Calculated properties

At the HSE06 level, Pt4S2Se3Te3 (Pm) shows a density of states within about 0.4 eV of the Fermi energy of 0.201 states/eV per atom.
According to HSE06, As substituting for Sn in Mg6Ag5Sn (Immm) (1 in 4) has a density of states within about 0.4 eV of the Fermi energy of 0.242 states/eV per atom.
According to LDA, a V_C⁰ center (site 2 of 2) in Y6C3Se2 (C2/m) (33-site supercell, all Δμ = 0 relative to the elemental phases) (remark: doubtful: it includes the strain energy of another functional's geometry) has a formation enthalpy of 1.21 eV.
According to PBEsol, a (0 0 1)-oriented surface of AuPd3Fe (C2/c) (6.7 Å thick film) has a γ_surf of 1.59 J/m^2.
According to HSE06, a (110)-oriented slab of PbSbO2I (around 11 Å in thickness, indices relative to the ordered structure's axes) has a calculated lowest direct band-gap energy E_dir of 3.295 eV.
According to N12, a neutral Sn-on-Al antisite (4-fold site) in Ba3Sr2Al5Sn (P-6m2) (33-atom cell) has a density of states within about 0.4 eV of the Fermi energy of 0.519 states/eV per atom.
At the HSE06 level, In2Cu2TeS3 (C2) shows a calculated Eg of 1.19 eV.
According to PBEsol, NiCo3 (R-3m) (remark: without LO-TO splitting) has a highest-frequency Γ mode without LO–TO splitting of 283 cm-1.
According to r2SCAN, a (0 1 0)-oriented surface of Hg2Cd2MgTe5 (Imm2) (9.2 Å thick film) has an ionisation energy of 5.43 eV.
At the r2SCAN level, the (10-11) surface of MoPd2 (R-3m) (11.9 Å film) shows a calculated Eg of 0.00 eV.
At the SevenNet-0 (machine-learned potential) level, a (1 0 0)-oriented surface of PtCo2Rh (I-4m2) (5.5 Å thick film) shows a γ_surf of 2.50 J/m^2.
According to r2SCAN+D4, a (1 0 0)-oriented surface of La2Mg (Cmcm) (3.8 Å thick film) has a WF of 2.88 eV.
According to N12, In substituting for Al in Zr3CuAl3Si2 (P31m) (1 in 9) (remark: doubtful: it includes the strain energy of another functional's geometry) has a substitutional energy of 0.93 eV.
According to HISS, a Cl_Br⁰ center in a sheet of ZrBrCl (simulation box of 36 atoms) (remark: doubtful) has a conduction band minimum below the vacuum level of 2.80 eV.
According to PBEsol, Ge2Si2C (Cm) has a lowest zone-center optical phonon frequency (negative if imaginary) of 88.60 cm-1.
According to PBEsol0, a Mn_Li center (3-fold site) in TiLi2TeO6 (R3) (site fraction 1/8) (remark: doubtful: the moment doesn't fit the electron count, so bands are partly filled on this k-mesh) has a calculated widest gap in the density of states around EF of 2.378 eV, a calculated energy gap between occupied and unoccupied states of 0.000 eV, a net spin magnetic moment per cell of 4.75 Bohr magnetons and a maximum atom-resolved spin moment of 4.532 Bohr magnetons. Experimentally, undoped TiLi2TeO6 (Pnn2) has a band gap of 3.67 eV.
According to r2SCAN, a V_P⁰ center (site 5 of 7) in Al3Ga2In2P7 (R3m) (simulation box of 42 atoms) has a mean outward NN displacement Δr around the defect of -0.293 Å and a maximum change in position of a host atom of 0.509 Å.
At the PBEsol level, SnAgBa (P213) shows an atomic volume of 31.9 Å^3/atom.
According to LDA, a sheet of tolbachite (CuCl2) (C2/m) (3 layers) has an ionisation energy of 6.85 eV.
At the AM05 level, a neutral C interstitial in ZrNbGe2Sb2 (P4mm) (24-atom cell) shows a density of states within about 0.4 eV of the Fermi energy of 0.338 states/eV per atom.
At the r2SCAN+rVV10 level, a N_O center (next to 2 Al) in brownmillerite AlMnCa2O5 (site fraction 1/20) shows a density of states within about 0.4 eV of the Fermi energy of 0.075 states/eV per atom, a spin polarization around the Fermi energy of 99.94 %, a net spin magnetic moment per cell of 15 Bohr magnetons and a maximum atom-resolved spin moment of 3.335 Bohr magnetons.
At the PBEsol level, NiFeCaAs2 (I-4m2) (remark: not the ground state) shows a calculated Eg of 0.00 eV.
At the HSE12s level, a (11-20)-oriented surface of Ga4Ni2CoCa (R-3m) (4.0 Å thick film) shows a calculated Eg of 0.00 eV.
At the r2SCAN level, a (1 0 0)-oriented surface of Au5Pd4 (I4/mmm) (17.0 Å thick film) shows an avg. NN distance rNN of 2.792 Å, a vertical distance between the film's topmost and bottommost nuclei of 15.63 Å and a minimum atomic pair distance r_min of 2.752 Å.
At the PBEsol level, a (1 1 0)-oriented surface of HfScGe4 (Amm2) (8.0 Å thick film) shows a WF of 4.18 eV.
According to PBEsol, a (10-10)-oriented surface of VMgN2 (R-3m) (5.8 Å thick film) has a net magnetic moment μ of 0.10 Bohr magnetons per atom.
At the HSE12 level, the (101) surface of Y3CuZn2 (P4/mmm) (13.2 Å film) (remark: doubtful: it includes the strain energy of another functional's geometry) shows a γ_surf of 1.39 J/m^2.
At the EAM (force field) level, the (001) surface of Ta4Au (Fmmm) (11.3 Å film) shows a γ_surf of 1.95 J/m^2.
At the vdW-DF-cx level, a Hg_Al center in Al2LaBaGe2 (P-3m1) (site fraction 1/8) shows a density of states within about 0.4 eV of the Fermi energy of 0.451 states/eV per atom.
At the WC level, a F_O center (site 2 of 3) in WPO5 (C2/c) (site fraction 1/20) shows a density of states within about 0.4 eV of the Fermi energy of 0.424 states/eV per atom.
At the HSE06 level, a (1 1 0)-oriented surface of InZnMg3 (C2/m) (8.1 Å thick film) (remark: doubtful: it includes the strain energy of another functional's geometry) shows a γ_surf of 0.72 J/m^2.
At the PBEsol level, Lu4CO3 (Pm-3m) shows an atomic volume of 12.9 Å^3/atom.